Computed values

Sn4O7Te (Pmm2)
functional: GGA-PBEsol
density of states within about 0.4 eV of the Fermi level: 0.141 states/eV per atom

SiC (P-6m2)
functional: MACE-MPA-0 (machine-learned potential)
volume: 10.9 Å³ per atom
experiment: SiC (51-layer polytype, R3m): volume = 10.34 Å³/atom (diffraction)

C, sheet, +4.8% uniaxial strain in its plane, at right angles to a shortest lattice vector
functional: SCAN
energy relative to the unstrained cell: 61.02 meV/atom
uniaxial stress, positive in tension: 15.45 N/m

Si2N2O (Cmc21), +3% shear strain between [001] and [100]
functional: GGA-PBE
mean distance to the nearest neighbour: 1.677 Å
shortest distance from O to its first shell of neighbours: 1.639 Å
longest distance from O to its first shell of neighbours: 1.640 Å